{"compound": "ZnSc2S4 thiospinel", "method": "HSE06+D3", "cell volume per atom [A^3/atom]": 19.9}
{"compound": "InGaIr2S6", "space_group": "#43", "method": "r²SCAN", "cell volume per atom [A^3/atom]": 19.2}
{"compound": "YAlHfO5", "space_group": "#15", "method": "PBE", "cell volume per atom [A^3/atom]": 13.0}
{"compound": "Li2V3F8", "space_group": "#166", "method": "r2SCAN+rVV10", "cell volume per atom [A^3/atom]": 11.6}
{"compound": "Be2AlNbN4", "space_group": "I-4", "method": "r²SCAN", "cell volume per atom [A^3/atom]": 9.8}
{"compound": "UO2(OH)", "space_group": "Pna21", "method": "r2SCAN+rVV10", "cell volume per atom [A^3/atom]": 13.3}
{"compound": "Bi2HgSe4", "space_group": "#12", "method": "r2SCAN+rVV10", "cell volume per atom [A^3/atom]": 31.3}
{"compound": "Na2Ba2(CO3)3", "space_group": "#38", "method": "r²SCAN", "cell volume per atom [A^3/atom]": 15.3}
{"compound": "IrPt2B2", "space_group": "R3m", "method": "r²SCAN", "cell volume per atom [A^3/atom]": 12.0}
{"compound": "MoHg2P2S2", "space_group": "#156", "method": "r2SCAN+rVV10", "cell volume per atom [A^3/atom]": 21.0}
{"compound": "HgPdV2S4", "space_group": "#12", "method": "PBEsol", "cell volume per atom [A^3/atom]": 16.5}
{"compound": "GaTaO4", "space_group": "Pca21", "method": "HSEsol", "cell volume per atom [A^3/atom]": 9.6}
{"compound": "MnCo2H3", "space_group": "#62", "method": "r²SCAN", "cell volume per atom [A^3/atom]": 6.7}
{"compound": "SrO", "space_group": "R3m", "method": "r²SCAN", "cell volume per atom [A^3/atom]": 20.1, "experimental value": "SrO (Fm-3m): volume 17.01 Å³/atom (diffraction)"}
{"compound": "KMnFeF6", "space_group": "#216", "method": "r2SCAN+rVV10", "cell volume per atom [A^3/atom]": 14.2}
{"compound": "UCo4B", "space_group": "P6/mmm", "method": "r²SCAN", "cell volume per atom [A^3/atom]": 11.9}
{"compound": "Rb2Mn5S6", "space_group": "#8", "method": "r²SCAN", "cell volume per atom [A^3/atom]": 25.8}
{"compound": "MgZnFe4O8", "space_group": "#160", "method": "r2SCAN+U", "cell volume per atom [A^3/atom]": 10.6}
{"compound": "Li2PtS3", "space_group": "P-31m", "method": "r2SCAN+rVV10", "cell volume per atom [A^3/atom]": 16.1}
{"compound": "La2CoFeO6", "space_group": "C2/m", "method": "r2SCAN+U", "cell volume per atom [A^3/atom]": 11.8}
{"compound": "KTcF6", "space_group": "#166", "method": "r²SCAN", "cell volume per atom [A^3/atom]": 15.1}
{"compound": "CaLaAs", "space_group": "P4/nmm", "method": "r2SCAN+rVV10", "cell volume per atom [A^3/atom]": 27.5}
{"compound": "CrTiO3", "space_group": "#161", "method": "r2SCAN+rVV10", "cell volume per atom [A^3/atom]": 9.9}
{"compound": "Os2TaAl", "space_group": "#225", "method": "r²SCAN", "cell volume per atom [A^3/atom]": 14.8}